Calculated properties

LiAg₂Cl₂Br (space group P3m1, #156); HSE06; theoretical Eg: 3.10 eV
AlGa₅P₆ (space group P3m1, #156), Cd_Ga center (site 3 of 5), 1 in 15; WC; theoretical maximum gap around the Fermi energy: 1.123 eV; theoretical highest occupied to lowest unoccupied eigenvalue gap: 0.000 eV
Ti₃C₂Si (space group P6₃/mmc, #194), O_C center, 1 in 16; PBEsol; substitutional energy: -3.61 eV
orthorhombic KCNS (0 1 0) surface, 13.1 Å film; PBEsol; specific surface energy: 0.18 J/m2
Cu₂LaSi₂ (1 0 0) surface (space group I4/mmm, #139), 6.2 Å film; r2SCAN; work function Φ: 3.86 eV
SnSb2Se2Te2 (space group R3m); rVV10; G_Hill: 20.52 GPa; Young's modulus E in the Hill approximation: 51.72 GPa; second-order elastic constant C11: 75.16 GPa; second-order elastic constant C12: 22.01 GPa; second-order elastic constant C13: 24.80 GPa; second-order elastic constant C33: 41.48 GPa
YSc3InN5 (space group Imm2); PBEsol; electron effective mass: 0.29 m₀
AlIn₂PAs₂ (space group P3m1, #156), Pb_In center (next to 1 As and 3 P), 1 in 8; PBEsol0 (remark: doubtful); net spin magnetisation per cell: 0.000 Bohr magnetons; maximum site-projected spin moment: 0.000 Bohr magnetons
HgCdSTe (112̄0) surface (space group R3m, #160), 4.4 Å film; PBEsol; average nearest-neighbor distance: 2.538 Å; film thickness (nucleus to nucleus): 3.037 Å; shortest interatomic distance: 2.462 Å
Nb₃Na₂KS₉ (space group P3m1, #156); PBE; formation energy per atom: -0.90 eV atom⁻¹
PbCl2-type calcium fluoride (0 1 0) surface, 7.3 Å film; HSE06@PBE; ionization potential: 9.79 eV; vs observed: CaF2 (Fm-3m): ionisation energy 11.96 eV (printed as work function, counted from valence band top)
Sn₂Si₃CGe₄ (space group Imm2, #44); PBEsol; density of states within about 0.2 eV of the Fermi energy: 0.121 states/eV per atom
MoNbN₂ (112̄0) surface (space group P6̄m2, #187), 8.7 Å film; PBE; density of states within about 0.2 eV of the Fermi energy: 0.412 states/eV per atom
dihafnium silicide (space group I4/mcm, #140); LDA; a: 6.454 Å; unit-cell edge length c: 5.105 Å; vs observed: a = 6.48, c = 5.21 Å (tetragonal)
TaMoS₄ (space group P6̄m2, #187), Cuᵢ (q = 0) center, 24-atom cell; rev-vdW-DF2; max. displacement of host atoms: 0.176 Å
Cu₄Co (space group C2/m, #12); PET-OMat-S (machine-learned potential); formation energy per atom: 0.10 eV atom⁻¹
Si₂CGe (1 0 0) surface (space group Pmn2₁, #31), 8.6 Å film; r2SCAN; theoretical direct gap Eg,dir: 0.890 eV
Pb6S3Se2Te (space group C2/m), (100) surface, 12.8 Å film; PBEsol; electron affinity (EA): 3.71 eV
AgLi₃PCl (112̄0) surface (space group R3m, #160), 10.6 Å film; PBEsol; specific surface energy: 0.37 J/m2
Nb₆TaN₇ (space group P6̄m2, #187); PBE; a: 2.959 Å; unit-cell edge length c: 20.20 Å
InGa5As6 (space group P31m); SevenNet-l3i5 (machine-learned potential); V/N: 24.7 Å³ per atom
CoNi2Si6 (space group Immm), (001) surface, 11.4 Å film; PBE; work function Φ: 4.84 eV
gallium nitride (112̄0) surface (space group R3̄m, #166), 9.4 Å film; LDA; ionization potential: 4.62 eV; vs observed: GaN (P63mc): ionisation energy 7.5 eV (p-type; sum of electron affinity and band gap)
galena (PbS) (space group Fm-3m), (110) surface, 6.4 Å film; PET-OMat-S (machine-learned potential); specific surface energy: 0.58 J/m2
SrBa₂Si₆ (112̄0) surface (space group P3̄m1, #164), 4.0 Å film; PET-OMat-S (machine-learned potential); specific surface energy: 0.60 J/m2
GaInBP₃ (112̄0) surface (space group P3m1, #156), 3.7 Å film; HSEsol; theoretical direct gap Eg,dir: 2.361 eV
TiTaSi4 (space group C2/m), (100) surface, 13.6 Å film; PBEsol; density of states within about 0.2 eV of the Fermi energy: 0.575 states/eV per atom
tellurium (0001) surface (space group P3₁21, #152), 8.0 Å film; PBE; work function Φ: 4.55 eV; vs observed: Te (P3121): work function 4.95 eV
palladium ditelluride (space group Pa3̄, #205); PBE; a: 6.690 Å; density: 8.023 g/cm³; average nearest-neighbor distance: 2.766 Å; shortest interatomic distance: 2.766 Å; vs observed: PdTe2 (CdI2 type, P-3m1): density 8.29 g/cm³ (polycrystal)
ZnCdTe₂ (space group R3m, #160), v_Te (q = 0) center (next to 3 Cd and 1 Zn), 28-atom cell, from the pure elements; PBEsol+D3(BJ) (remark: doubtful: it includes the strain energy of another functional's geometry); energy of formation: 3.13 eV
TiGeO4 (space group P63mc); PBEsol; ω_max(Γ) of the simulation cell: 1029 cm⁻¹
cubic perovskite barium zirconate, K_Ba center, 1 in 7; PBEsol; a: 4.178 Å; mean distance between the dopant and its 12 nearest neighbours: 3.010 Å; volumetric strain based on volume per atom: -0.124 %